{"formula": "Cu₂Ca₃", "sg": "P3̄m1, No. 164", "xc": "PET-MAD-S 1.6 (machine-learned potential)", "V/N [Å3/atom]": 26.6}
{"formula": "SnHfSe₄", "sg": "C2/m, No. 12", "xc": "r2SCAN+D3(BJ)", "V/N [Å3/atom]": 26.0}
{"formula": "Al₃In₃Y₂", "sg": "Pmmm, No. 47", "xc": "optB88-vdW", "V/N [Å3/atom]": 22.3}
{"formula": "NiHfP", "sg": "P6̄m2, No. 187", "case": "(0001) biaxial strain, ε = +2.4%", "xc": "HSE", "V/N [Å3/atom]": 14.7}
{"formula": "Ag₂Au₄YLa₅", "sg": "I4mm, No. 107", "xc": "MACE-MPA-0 (machine-learned potential)", "V/N [Å3/atom]": 26.8}
{"formula": "CuAgO₂", "sg": "Pmmm, No. 47", "xc": "DFT-LDA", "V/N [Å3/atom]": 12.2, "expt.": "CuAgO2 (R-3m): volume 12.39 Å³/atom (diffraction)"}
{"formula": "Zn₃PbTeSe₃", "sg": "Pm, No. 6", "xc": "HSE", "V/N [Å3/atom]": 27.4}
{"formula": "Ca4AsS2Cl", "sg": "I4/mmm", "xc": "GGA-PBEsol", "V/N [Å3/atom]": 23.5}
{"formula": "InCuSSe", "sg": "I2₁2₁2₁, No. 24", "xc": "optB88-vdW", "V/N [Å3/atom]": 23.9}
{"formula": "GaIrTiSr", "sg": "F4̄3m, No. 216", "xc": "vdW-DF3-opt1", "V/N [Å3/atom]": 17.6}
{"formula": "Ba2CaSnTe4", "sg": "P2/m", "xc": "GGA-PBEsol", "V/N [Å3/atom]": 36.4}
{"formula": "HgYCsBr₆", "sg": "P312, No. 149", "xc": "GGA-PBEsol", "V/N [Å3/atom]": 40.0}
{"formula": "Al₂MgB₂O₇", "sg": "R32, No. 155", "xc": "GGA-PBEsol", "V/N [Å3/atom]": 11.9}
{"formula": "GaTaO4", "sg": "F-43m", "xc": "GGA-PBEsol", "V/N [Å3/atom]": 25.0}
{"formula": "YCuS₂", "sg": "Pnma, No. 62", "xc": "PET-MAD-S 1.6 (machine-learned potential)", "V/N [Å3/atom]": 20.3, "expt.": "volume 21.06 Å³/atom (diffraction)"}
{"formula": "CaSrS₂", "sg": "R3̄m, No. 166", "case": "(101̄0) biaxial strain, ε = +1%", "xc": "SCAN+rVV10", "V/N [Å3/atom]": 25.4}
{"formula": "Al₄Cu₄W₃Cr", "sg": "I4mm, No. 107", "xc": "HSE", "V/N [Å3/atom]": 13.9}
{"formula": "GaSbSeTe₂", "sg": "C2/m, No. 12", "xc": "r2SCAN+D3(BJ)", "V/N [Å3/atom]": 31.0}
{"formula": "InPt₄Sr", "sg": "F4̄3m, No. 216", "xc": "rSCAN", "V/N [Å3/atom]": 19.0}
{"formula": "chalcopyrite zinc germanium nitride", "xc": "GGA-PBEsol", "V/N [Å3/atom]": 11.3, "expt.": "ZnGeN2 (Pna21): volume 11.40 Å³/atom (diffraction)"}
{"formula": "Mg2Zr2Al", "sg": "I4/mmm", "xc": "OFR2", "V/N [Å3/atom]": 20.7}
{"formula": "Zn₂NiCo", "sg": "P4/mmm, No. 123", "xc": "HSE", "V/N [Å3/atom]": 11.6}
{"formula": "Zn₃CdTeSSe₂", "sg": "Amm2, No. 38", "xc": "Stillinger-Weber (force field)", "V/N [Å3/atom]": 24.5}
{"formula": "ε-InAu₃", "xc": "PET-MAD-S 1.6 (machine-learned potential)", "V/N [Å3/atom]": 18.7, "expt.": "volume 17.98 Å³/atom (diffraction)"}
{"formula": "AlCuW", "sg": "P3₁12, No. 151", "xc": "HISS+SOC", "V/N [Å3/atom]": 14.3}
{"formula": "Er₃CdN", "sg": "Pm3̄m, No. 221", "xc": "HISS", "V/N [Å3/atom]": 21.7}
{"formula": "Ti3Pt4", "sg": "I4/mmm", "xc": "HSE", "V/N [Å3/atom]": 15.8}
{"formula": "NiWSe4", "sg": "P2/c", "xc": "DFT-LDA", "V/N [Å3/atom]": 18.3}
{"formula": "Zr6InSi", "sg": "Pm-3", "xc": "rSCAN", "V/N [Å3/atom]": 21.3}
{"formula": "Sr3Ca3CoCu2Al3", "sg": "Cm", "case": "at 1 GPa", "xc": "r2SCAN+rVV10", "V/N [Å3/atom]": 29.3}
{"formula": "SnAlTe₃", "sg": "P3̄1m, No. 162", "case": "(0001) biaxial strain, ε = +2%", "xc": "DFT-LDA", "V/N [Å3/atom]": 31.2}
{"formula": "TiSnS4", "sg": "P-3m1", "case": "+0.75% biaxial strain in the (0001) plane", "xc": "rev-vdW-DF2", "V/N [Å3/atom]": 21.3}